Calculated properties

GeSi3 in R3m, +2% biaxial strain in the (0001) plane, other dimensions held
functional: r2SCAN
lowest zone-center optical phonon frequency (negative if imaginary): 102.7 cm⁻¹

NbAlSr3O7 in I4mm
functional: rSCAN
remark: doubtful: it includes the strain energy of another functional's geometry
E_form: -3.17 eV atom⁻¹

MnCo2 in P-3m1, +2% uniaxial strain along [1-100]
functional: MEAM (force field)
energy relative to the unstrained structure: 2.700 meV per atom
uniaxial stress σ (positive in tension): 3.799 GPa

Mo4Ta3Ti in Cmm2, +1% equibiaxial strain in (010)
functional: r2SCAN
length of lattice vector a: 3.239 Å
lattice parameter b: 4.581 Å
lattice parameter c: 18.05 Å
D_calc: 12.09 g/cm3
mean nearest-neighbor separation: 2.739 Å
shortest Mo–neighbor distance in the first coordination shell: 2.701 Å

Ta3WC4 in Pm-3m
functional: MACE-MPA-0 (machine-learned potential)
bulk modulus B: 397 GPa

PbSi2C3 in P3m1
functional: PBEsol
calculated energy band gap: 0.39 eV

HgMg3S2Se2 in Cm, lattice parameters set to Cd3HgS2Se2 values
functional: GLLB-SC
remark: doubtful
hole eff. mass (directional harmonic avg.): 0.855 m_e

SnPbSSe in R3m, -0.8% equibiaxial strain in (0001)
functional: PBEsol
length of lattice vector a: 4.154 Å
lattice parameter c: 20.69 Å
D_calc: 7.042 g/cm3
mean nearest-neighbor separation: 2.917 Å
shortest Se–neighbor distance in the first coordination shell: 2.961 Å
first-shell Se bond distance (max.): 3.028 Å

MnZn3 in R-3m
functional: PET-OMat-S (machine-learned potential)
remark: not the ground state
average volume per atom: 14.4 A^3/atom
experimental value: MnZn3 (Pm-3m): volume 14.38 Å³/atom (diffraction)

AlCuTe2 in P3m1, (0001) in-plane biaxial strain of -3%, no out-of-plane cell relaxation
functional: AM05
energy relative to the unstrained structure: 20.59 meV per atom
avg. in-plane stress (+ = tension): -4.273 GPa

Mo2SSe2Te in P21/m, +2.4% equibiaxial strain in (001)
functional: vdW-DF-cx
average electron effective mass: 0.71 m_e

Hf4PbSrBa2O12 in I4/mmm, -2.4% [100] uniaxial strain, lateral dimensions fixed
functional: PET-OMat-S (machine-learned potential)
energy relative to the unstrained structure: 7.761 meV per atom
uniaxial stress σ (positive in tension): -7.301 GPa